Computed values

V20Si4C7As in #35 was studied in r2SCAN meta-GGA, where its heat of formation equals -0.55 eV atom⁻¹.

Within r2SCAN+rVV10, MgHg3S4 in #121 is found to have a heat of formation of -0.55 eV atom⁻¹.

ZrCu in #8 was studied in r2SCAN meta-GGA, where its heat of formation equals -0.14 eV atom⁻¹.

Y2MgGe2 in #127 was studied in r2SCAN meta-GGA, where its heat of formation equals -0.88 eV atom⁻¹.

Within r2SCAN meta-GGA, antiperovskite Ni3CdC in #221 is found to have a heat of formation of 0.02 eV atom⁻¹.

TiNbSbO6 in #1 was studied in r2SCAN meta-GGA, where its heat of formation equals -2.60 eV atom⁻¹.

Within r2SCAN+rVV10, V3WTe7Se in #160 is found to have a heat of formation of -0.37 eV atom⁻¹.

Within r2SCAN+rVV10, SrInP in #129 is found to have a heat of formation of -0.87 eV atom⁻¹.

In experiments on Ti2Ag (I4/mmm), the formation enthalpy is -6.901 kJ/mol (powder, direct synthesis calorimetry). Ti2Ag in I4/mmm was studied in r2SCAN meta-GGA, where its heat of formation equals -0.04 eV atom⁻¹.

Zr2AgCd in #99 was studied in r2SCAN meta-GGA, where its heat of formation equals -0.12 eV atom⁻¹.

Within r2SCAN+rVV10, InSb3Te6 in #11 is found to have a heat of formation of -0.13 eV atom⁻¹.

BaNb2O4 in Pbcm was studied in HSE06 hybrid DFT, where its heat of formation equals -2.71 eV atom⁻¹.

Within r2SCAN meta-GGA, YIn5 in #65 is found to have a heat of formation of -0.28 eV atom⁻¹.

Within r2SCANh, LuBi17In6O36 in P1 is found to have a heat of formation of -1.44 eV atom⁻¹.

Ba3Ti3O6(BO3)2 in #189 was studied in r2SCAN meta-GGA, where its heat of formation equals -3.21 eV atom⁻¹.

In5As3Se3 in #25 was studied in r2SCAN+rVV10, where its heat of formation equals -0.49 eV atom⁻¹.

CePtBi in #216 was studied in r2SCAN meta-GGA, where its heat of formation equals -1.12 eV atom⁻¹.

Sc5Sb4S in I4/m was studied in r2SCAN meta-GGA, where its heat of formation equals -1.28 eV atom⁻¹.

NaY(SO4)2 in I-4 was studied in r2SCAN meta-GGA, where its heat of formation equals -2.19 eV atom⁻¹.

Be8Al8RuSi7N24 in P1 was studied in r2SCAN meta-GGA, where its heat of formation equals -1.31 eV atom⁻¹.

Ba2InO3Cl in #129 was studied in r2SCAN meta-GGA, where its heat of formation equals -2.59 eV atom⁻¹.

Within r2SCAN meta-GGA, Sr4RhSn11O16 in P1 is found to have a heat of formation of -1.73 eV atom⁻¹.

Experiment gives SbBr3 (phase not stated) a formation enthalpy of -259.8 kJ/mol. SbBr3 in #62 was studied in HSE06+D3, where its heat of formation equals -0.62 eV atom⁻¹.

LaAl5 in #63 was studied in r2SCAN meta-GGA, where its heat of formation equals -0.28 eV atom⁻¹.